Simulation summary

Within PBEsol, orthorhombic YLuTa2N4O2 in Fmm2 is found to have an average volume per atom of 12.0 Å³ per atom.

Within r2SCAN, hexagonal NaBeAs in P6_3/mmc (+1% biaxial strain in the (10-10) plane) is found to have an average volume per atom of 19.0 Å³ per atom. When unstrained NaBeAs (P63/mmc) is measured, the volume is 18.85 Å³/atom (diffraction).

Cd4La3GdPd8 in R-3m was studied in PET-OMat-S (machine-learned potential), where its average volume per atom equals 22.0 Å³ per atom.

rhombohedral YClAt2 in R3m was studied in r²SCAN+D3(BJ), where its average volume per atom equals 36.3 Å³ per atom.

Within BEEF-vdW, tetragonal BaMg2LaNi in P4/mmm is found to have an average volume per atom of 29.9 Å³ per atom.

orthorhombic LuNiGa2 in Cmcm was studied in SevenNet-l3i5 (machine-learned potential), where its average volume per atom equals 16.6 Å³ per atom.

Within PBEsol, orthorhombic Ga2SeTe2 in Imm2 (+0.75% uniaxial strain along [100]) is found to have an average volume per atom of 29.0 Å³ per atom.

rhombohedral Zr7Rh6 in R-3m was studied in r2SCAN, where its average volume per atom equals 18.0 Å³ per atom.